When MnFePtCo (Imm2) (-2.4% uniaxial strain along [100]) is calculated with HSE12s (remark: doubtful: it relaxed to a cell whose proportions differ from the given one's by over 8%), the cell volume per atom is 14.6 Å3/atom.
We ran PET-MAD-S 1.6 (machine-learned potential) on Ru4NiAl5 (C2/m, #12) (under uniaxial strain of +3% in the [010] direction) and found that its strain energy per atom is 10.41 meV per atom and its uniaxial normal stress (compression negative) is 8.599 GPa.
When ordered Mg0.5Zn0.5HfPt2 (R-3m, #166) (under uniaxial strain of +1.2% in the [0001] direction) is calculated with DFT (r2SCAN), the calculated band gap is 0.00 eV.
When TiV3Rh12 (Im-3m, #229) is calculated with PET-MAD-S 1.6 (machine-learned potential), the cell volume per atom is 13.5 Å3/atom.
When Zr3Co2Ga3 (P-62m, #189) (sheared by +4.5% between the [1-100] and [0001] axes) is calculated with PBEsol+DMFT, the largest persistent d-electron local moment in the paramagnet is 0.129 μ_B, the instantaneous d-shell moment (maximum over sites) is 1.430 μ_B and the quasiparticle mass renormalisation is 1.147.
We ran r2SCAN+D4 on C4H21NO6 (P21/m) (at 0.5 GPa) and found that its calculated direct gap E_g,dir is 5.222 eV.
We ran DFT (r2SCAN) on copper(II) metavanadate (P-1, #2) (under uniaxial strain of -2% in the [001] direction) (remark: doubtful) and found that its m_e* is 3.40 mₑ.
When Y2Ni3TlGe4 (P-4m2, #115) is calculated with BEEF-vdW, the N(E) within ~0.2 eV of E_F is 0.357 states/eV per atom.
We ran DFT-LDA on SrSbS4 (P-1, #2) ((001) in-plane biaxial strain of +3%, no out-of-plane cell relaxation) and found that its directional harmonic mean hole mass ⟨1/m_h*⟩⁻¹ is 1.424 mₑ.
We ran DFT-LDA on PdGeS (Pca21, #29) (biaxial ε_∥ = +0.75%, (010) plane) (remark: doubtful: the gap is so narrow that the bands may be crossed or inverted) and found that its calculated direct gap E_g,dir is 0.527 eV.
We ran r2SCAN+D3(BJ) on C2H9N4O4Sb (Cc) and found that its directional harmonic mean hole mass ⟨1/m_h*⟩⁻¹ is 2.675 mₑ.
We ran DFT (r2SCAN) on Fe3Pt2Ni3 (P-4m2) and found that its magnetic moment is 1.55 μB/atom.
We ran PET-MAD-S 1.6+D3(BJ) (machine-learned potential) on C30H12O4 (P-1, #2) (at a pressure of 2 GPa) and found that its cell volume per atom is 8.6 Å3/atom. As measured, C30H12O4 (P-1) at ambient pressure has a volume of 9.88 Å³/atom (298 K, diffraction).
We ran N12-SX on Rb2Si2Se5 (C2/c) and found that its calculated direct gap E_g,dir is 3.535 eV.
We ran DFT (r2SCAN) on Mn2Fe2Co3 (Cm) (remark: doubtful) and found that its ΔH_f is -0.01 eV/atom.
When Cd2CoC10N4O8H14Cl4 (P-1, #2) is calculated with BEEF-vdW, the cell volume per atom is 13.1 Å3/atom.